DFT results

Formula & Symmetry & System & Theory & Remark & Result & expt. \\
\hline
Cd3Se2Te & P3m1 & +1% biaxial strain in the (0001) plane & LDA & - & minimum optical phonon frequency ω_min at the Γ point (imaginary modes negative) 27.50 cm^-1 & - \\
Cs2LiBiCl6 & P4/mmm & - & PBE & without LO-TO splitting & highest optical phonon frequency at Γ 256 cm^-1 & - \\
TiS2 & P-3m1 & +2.4% uniaxial strain along [1-100] & PBE+D3(BJ) & - & mean lateral strain ε_lat -0.411 % & - \\
rock-salt InN & Fm-3m & - & PET-OMat-S (machine-learned potential) & - & volume 13.1 A^3/atom & InN (P63mc): volume 15.39 Å³/atom (diffraction) \\
Ti3Si3N8 & P-6, no. 174 & - & PBE & doubtful: it includes the strain energy of another functional's geometry & ΔE_f -1.16 eV per atom & - \\
tungstic oxide & Pm-3m, no. 221 & uniaxial strain ε = -1.2% along [111] & LDA & - & calculated E_g (direct) 1.512 eV & unstrained WO3 (P21/c): smallest direct gap 3.5 eV (direct optical gap, photoelectrochemical) \\
cubic hafnium dioxide & Fm-3m, no. 225 & - & PBEsol & - & relative total energy (Pca21 phase taken as zero) 48.03 meV per atom & - \\
LaYPt4Ga4 & P4mm, no. 99 & - & PET-MAD-S 1.6 (machine-learned potential) & - & elastic stiffness c11 134.5 GPa; elastic stiffness c12 74.26 GPa; elastic stiffness c13 112.4 GPa; elastic stiffness c33 147.0 GPa; elastic stiffness c44 27.68 GPa & - \\
Cd3S2Se & P-3m1, no. 164 & - & PBEsol & - & elastic stiffness c33 121.4 GPa; elastic stiffness c44 39.48 GPa; polycrystalline Poisson's ratio ν (Hill average) 0.307; polycrystalline longitudinal sound velocity 4.415 km s⁻¹; v_t (polycrystal) 2.328 km s⁻¹; Debye temperature from elastic wave velocities 283.1 K & - \\
HfTiSi2C4 & P3m1, no. 156 & +1.5% (0001) biaxial strain & r2SCAN & - & calculated E_gap 1.32 eV & - \\
NaGdO2 & I4_1/amd, no. 141 & +1% (001) biaxial strain & PBE & - & maximum local spin moment 6.799 μ_B; energy relative to the unstrained structure 1.741 meV per atom; ⟨σ_∥⟩ (tension positive) 1.910 GPa & - \\
AsSbSe3 & Pnma, no. 62 & - & r2SCAN+D4 & - & ΔE_f -0.19 eV per atom & - \\
pyrargyrite silver orthothioantimonite & - & - & PBE & - & a-axis lattice constant 10.93 angstrom; c-axis lattice parameter 9.639 angstrom; crystallographic density D_x 5.408 g/cc; average nearest-neighbour interatomic distance 2.447 angstrom; shortest bond length from S to its first coordination sphere 2.438 angstrom; distance from S to its farthest first-shell neighbor 2.500 angstrom & a = 11.09, c = 8.76 Å, density 5.875 g/cm³ (pyrargyrite) \\
Hg3Pb2SiCl18 & - & sheet & PBEsol & - & ΔE_f -0.74 eV per atom & - \\
nevskite (bismuth monoselenide) & P-3m1, no. 164 & ε_biax = +1.5% in the (0001) plane, all other strains zero & GFN1-xTB (tight binding) & - & energy relative to the unstrained structure 4.962 meV per atom; ⟨σ_∥⟩ (tension positive) 1.880 GPa & - \\
Ag2ClI & R-3m & - & PBEsol & - & hole conductivity effective mass (directional harmonic mean) 0.432 mₑ & - \\
Zn2SbBr & P3m1, no. 156 & - & rev-vdW-DF2 & - & calculated E_gap 0.00 eV & - \\
hafnium germanate & P2_1/c, no. 14 & - & MACE-MPA-0 (machine-learned potential) & - & G_H 98.10 GPa; aggregate Young's modulus Y (VRH) 250.2 GPa; polycrystalline Poisson's ratio ν (Hill average) 0.275; polycrystalline longitudinal sound velocity 6.349 km s⁻¹; v_t (polycrystal) 3.538 km s⁻¹; Debye temperature from elastic wave velocities 525.3 K & - \\
ScBN2 & Pna21 & - & rev-vdW-DF2 & - & effective mass of electrons 0.99 mₑ & - \\
PbBi2Te4 & - & sheet & PBEsol & - & hole conductivity effective mass (directional harmonic mean) 0.230 mₑ; average two-dimensional elastic modulus E_2D 69.73 N/m & - \\
Mg2SnGeO6 & R3, no. 146 & -1% (11-20) biaxial strain & HSE06@PBE & - & calculated E_g (direct) 4.034 eV & - \\
W3MoSe8 & Imm2 & -0.5% biaxial strain in the (001) plane & r2SCAN+rVV10 & - & calculated E_gap 0.90 eV & - \\
AgAu3Se2 & R-3m, no. 166 & - & PBE & without LO-TO splitting & highest optical phonon frequency at Γ 148 cm^-1 & - \\
V2Se2O11 & C2/c, no. 15 & - & PBE+U & - & volume 14.3 A^3/atom & - \\